Computed values

Q: What does MACE-MPA-0 (machine-learned potential) give for WFeCo2P2 in Pmc21 (-4.5% biaxial strain in the (001) plane)?
A: The E(ε) − E(0) is 58.47 meV atom⁻¹ and the mean in-plane stress σ_∥ (positive = tensile) is -19.28 GPa.

Task: estimate the LDA result for HfFe6Ga6 in Immm, #71 (+1.5% biaxial strain in the (001) plane).
Answer: a-axis length 4.936 angstrom, b-axis lattice constant 8.235 angstrom, c lattice constant 8.285 angstrom, mass per unit volume 9.190 g/cc, average nearest-neighbor distance ⟨d_NN⟩ 2.471 angstrom and distance from iron to the closest atom in its first coordination shell 2.412 angstrom

Q: What does r2SCAN give for SrFeSO2 in P4/mmm, #123?
A: The calculated bandgap energy is 0.00 eV.

Task: estimate the PBEsol result for cubic Laves phase LaAl2 in Fd-3m, #227 (at 1.5 GPa).
Answer: density of states within about 0.2 eV of the Fermi energy 0.616 states/eV per atom

Task: estimate the PBE+D3 result for 51R-SiC.
Answer: calculated bandgap energy 1.99 eV
Experimentally, SiC (4H, P63mc) has a band gap of 3.2 eV (scanning tunnelling spectroscopy).

Q: What does PBE+D3(BJ) give for VSnS4 in P3m1, #156?
A: The largest on-site spin moment is 1.012 Bohr magnetons.

Task: estimate the SevenNet-l3i5 (machine-learned potential) result for Al2SnO5 in P-1, #2 (+0.8% biaxial strain in the (001) plane).
Answer: E(ε) − E(0) 0.916 meV atom⁻¹ and mean in-plane stress σ_∥ (positive = tensile) 1.664 GPa

Task: estimate the PBEsol result for Hf2NbO6 in P-3m1, #164 (+3% biaxial strain in the (0001) plane, other dimensions held) (remark: doubtful: the average over energy may be far from the value at the Fermi level itself, and can even change the other way).
Answer: density of states within about 0.2 eV of the Fermi energy 0.741 states/eV per atom

Q: What does SevenNet-l3i5+D3(BJ) (machine-learned potential) give for Pb2HfTiO6 in P4mm, #99?
A: The softest optical mode frequency at q = 0 (negative if unstable) is 38.99 cm^-1.

Task: estimate the PBEsol result for InGaZnO4 in R3m (+2% biaxial strain in the (0001) plane).
Answer: strain perpendicular to the (0001) plane -1.968 %

Q: What does PBEsol give for Pb2ZrSnO6 in Cm, #8 (+2.4% biaxial strain in the (001) plane)?
A: The a-axis length is 8.474 angstrom, the b-axis lattice constant is 8.400 angstrom, the c lattice constant is 4.081 angstrom, the mass per unit volume is 8.236 g/cc, the average nearest-neighbor distance ⟨d_NN⟩ is 2.113 angstrom and the distance from oxygen to the closest atom in its first coordination shell is 1.990 angstrom.

Task: estimate the PET-MAD-S 1.6 (machine-learned potential) result for NaCl in P6_3/mmc, #194.
Answer: E_f -2.04 eV per atom
When NaCl (Fm-3m) is measured, the formation enthalpy is -411.15 kJ/mol (298.15 K).